Experimentally, LaAlO3 (R-3c) at ambient pressure has a volume of 11.05 Å³/atom (diffraction).
Task: estimate the DFT (PBEsol) result for rhombohedral lanthanum aluminum oxide (R-3c) (at 12 GPa).
Answer: V/N 10.2 Å^3/atom

Task: estimate the PBE+U result for Pb2HfVO6 (P4mm).
Answer: cell parameter a 5.676 Å and lattice constant c 4.318 Å

Q: What does DFT (r2SCAN) give for an ultrathin sheet of BiInTe3?
A: The average two-dimensional elastic modulus E2D is 56.96 N/m.

Task: estimate the PBE+D4 result for In3P2As (I-4m2).
Answer: ΔHf -0.19 eV per atom